HSE gives BiSrBaI (space group R3m) a volume of 44.5 A^3/atom.

PET-OMat-S (machine-learned potential) predicts that Ga2SiTe (space group I-42d) has a volume of 26.7 A^3/atom.

N12 gives Zn4PdHf (space group P4/mmm) a volume of 15.2 A^3/atom.

HSE predicts that Al2In2N3Sb (space group Pmm2) has a volume of 18.0 A^3/atom.

r²SCAN+SOC gives Ni2YSi2 (space group I4/mmm) ((110)-plane biaxial strain: -1%) a volume of 14.6 A^3/atom. Experiment gives unstrained Ni2YSi2 (I4/mmm) a volume of 14.97 Å³/atom (diffraction).

r²SCAN gives GaLiSiSe4 (space group I-4) a volume of 24.9 A^3/atom.

GGA-PBEsol gives NbK3O4 (space group I4/mmm) a volume of 15.8 A^3/atom.

r²SCAN+rVV10 predicts that A15 Fe (space group Pm-3n) has a volume of 11.9 A^3/atom. Experiment gives Fe (Im-3m) a volume of 11.70 Å³/atom (8 K, diffraction).

r²SCAN predicts that GaInLi2Se2Te2 (space group C2) has a volume of 28.1 A^3/atom.

TM gives AlSb a volume of 29.0 A^3/atom. When AlSb (F-43m) is measured, the volume is 28.86 Å³/atom (diffraction).

r²SCAN gives AlGaInAs3 (space group P3m1) (+3% strain applied along the [0001] axis) a volume of 25.1 A^3/atom.

GGA-PBEsol predicts that MnO (space group P63mc) (remark: not the ground state) has a volume of 13.3 A^3/atom. In the lab, MnO (Fm-3m) shows a volume of 10.99 Å³/atom (diffraction).